{"formula": "Ta2F", "sg": "C2/m", "xc": "PW91", "heat of formation [eV atom⁻¹]": -0.86}
{"formula": "ZrTi3O8", "sg": "C2/m", "xc": "DFT-PBE", "atomic volume [A^3/atom]": 11.2}
{"formula": "Ti5V2C2N5", "sg": "R3m", "case": "(0001) in-plane biaxial strain of -3%", "xc": "PET-OMAD-S (machine-learned potential)", "energy difference ΔE with respect to the unstrained lattice [meV/atom]": 26.46, "average in-plane normal stress (+ tensile, − compressive) [GPa]": -15.90}
{"formula": "H2ZrTeO6", "sg": "R-3", "xc": "DFT-r2SCAN", "CBM effective mass [m0]": 1.03}
{"formula": "CoAl2O4 spinel", "case": "(001) in-plane biaxial strain of +2.4%", "xc": "DFT-PBEsol", "lowest zone-centre optic mode frequency (negative when imaginary) [cm^-1]": 177.8}
{"formula": "InI", "case": "sheet", "xc": "DFT-PBEsol", "E_vac − E_CBM [eV]": 2.80}
{"formula": "stibiocolumbite (SbNbO4)", "case": "(001) in-plane biaxial strain of +0.5%", "xc": "DFT-PBEsol", "atomic volume [A^3/atom]": 13.5, "experiment": "unstrained SbNbO4 (Pna21): volume = 13.47 Å³/atom (diffraction)"}
{"formula": "HgZnSSe", "sg": "P3m1", "xc": "DFT-PBEsol", "atomic volume [A^3/atom]": 23.8}
{"formula": "Rb6MnFeO5", "sg": "Cm", "xc": "PBE+U", "lattice constant a [Å]": 7.142, "unit-cell edge length b [Å]": 12.34, "c [Å]": 7.104, "β angle of the conventional unit cell [degrees]": 90.10}
{"formula": "2H-ScCuO2", "case": "at 3 GPa", "xc": "LDA (VWN)", "remark": "doubtful", "orientationally averaged effective hole mass (harmonic average) [m0]": 2.092}
{"formula": "NaCuTaNbO6", "sg": "R3", "xc": "DFT (LDA)", "remark": "doubtful", "orientationally averaged effective hole mass (harmonic average) [m0]": 3.492}
{"formula": "HfSiO4", "sg": "F-43m", "xc": "DFT-PBE", "atomic volume [A^3/atom]": 23.8, "experiment": "HfSiO4 (I41/amd): volume = 10.73 Å³/atom (diffraction)"}